Computed values

palladium by EAM (force field) -> polycrystalline shear modulus in the Voigt-Reuss-Hill approximation 49.38 GPa, VRH Young's modulus 136.6 GPa, C11 232.8 GPa, C12 175.7 GPa, C44 71.29 GPa, Poisson's ratio (Voigt–Reuss–Hill average) 0.383 [experiment: shear modulus 50 GPa (fcc, 293 K), Young's modulus 117 GPa (99.5% purity), C11 222.13 GPa (single crystal, 293 K, ultrasonic), C12 176 GPa (cubic, single crystal, 298 K, adiabatic), C44 72 GPa (fcc, 300 K), Poisson's ratio 0.39 (polycrystal, 295 K)]